CuGeAsSe (R3m) was studied in LDA, where its theoretical band gap equals 0.00 eV.
Within PBEsol+DMFT, ScNi2Al (P4/mmm) is found to have a theoretical band gap of 0.00 eV.
Within r2SCAN, Nb3Ru (Fm-3m) (at 10 GPa) is found to have a theoretical band gap of 0.00 eV.
Within r2SCANh, SrClI (P3m1) is found to have a theoretical band gap of 5.34 eV.
Within DD-PBE0, AuAlS2 (P2/c) (+1.5% uniaxial strain along [001]) is found to have a theoretical band gap of 1.43 eV.
Experiment gives InGa3N4 (alloy, P63mc) a band gap of 2.55 eV (film, 105 nm, 295 K, optical transmission). InGa3N4 (P-4m2) was studied in HSE06, where its theoretical band gap equals 2.05 eV.
Within PBEsol, Y2AlN3 (Immm) is found to have a theoretical band gap of 0.56 eV.
Na2MnSnSe4 (I-4) was studied in GW (G₀W₀@r2SCAN), where its theoretical band gap equals 2.26 eV.
AlNbO4 (P2/c) (+2% biaxial strain in the (100) plane) was studied in LDA, where its theoretical band gap equals 2.86 eV.
Within HSE06+D3(BJ), Bi7AsS12 (Pm) is found to have a theoretical band gap of 1.81 eV.
RbAgTiF6 (P312) (on the lattice of KAgTiF6) was studied in BEEF-vdW, where its theoretical band gap equals 2.70 eV.
Experimentally, unstrained Ca2Si (Pnma) has a band gap of 0.9 eV (298 K). Within LDA, dicalcium silicide (Fm-3m) (+3% uniaxial strain along [001]) is found to have a theoretical band gap of 0.30 eV.
BaY2ZnSe5 (I4/mcm) was studied in TASK, where its theoretical band gap equals 1.51 eV.
CaMg2NAs (P4/mmm) was studied in HSE06, where its theoretical band gap equals 0.61 eV.
Within HSE03+SOC, Y2CdCu3 (P4mm) is found to have a theoretical band gap of 0.00 eV.
Within HSE06+D3(BJ), V3Se2 (I4/mmm) is found to have a theoretical band gap of 0.00 eV.
Within r2SCAN, HfAl5 (Cmmm) (+2% uniaxial strain along [001]) is found to have a theoretical band gap of 0.00 eV.
TiPTe (Immm) was studied in HISS+SOC, where its theoretical band gap equals 0.00 eV.
Within HSE06, VZn3 (P63/mmc) is found to have a theoretical band gap of 0.00 eV.
Within HSEsol, Al3AsSb2 (Pmm2) is found to have a theoretical band gap of 1.20 eV.
Within HSE06, Sc2InAl2N5 (C2/m) (+1% biaxial strain in the (001) plane) is found to have a theoretical band gap of 2.95 eV.
Within DSH, BaPb3S4 (Cmmm) (+0.8% uniaxial strain along [010]) is found to have a theoretical band gap of 1.48 eV.
CaCo2O6 (P-31m) (+1.5% uniaxial strain along [11-20]) was studied in HSE12s (remark: doubtful), where its theoretical band gap equals 1.78 eV.
ordered Mg0.4Zn0.6S (Imm2) was studied in HSE06, where its theoretical band gap equals 3.70 eV.
Within HSE06, B2PSb (I-42d) is found to have a theoretical band gap of 1.54 eV.
BeZnSe2 (P-4m2) was studied in PBEsol+D3, where its theoretical band gap equals 2.28 eV.
MgCdZnTe3 (R3m) was studied in HISS, where its theoretical band gap equals 2.29 eV.
In the lab, AgAlS2 (I-42d) shows a band gap of 3.13 eV (single crystal, room-temperature gap). Within LDA (VWN), chalcopyrite silver aluminum disulfide is found to have a theoretical band gap of 1.77 eV.
Zr2AgAuZn2 (P-6m2) (at 7.5 GPa) was studied in rVV10, where its theoretical band gap equals 0.00 eV.
Ti3AlC (Pm-3m) (-1.2% biaxial strain in the (001) plane) was studied in mBEEF, where its theoretical band gap equals 0.00 eV.
HfSn2S5Se (Cm) (-3% uniaxial strain along [001]) was studied in HSE06+D3(BJ), where its theoretical band gap equals 1.37 eV.
Within HSE06+D3(BJ), ZrTiSnS6 (P3m1) is found to have a theoretical band gap of 1.05 eV.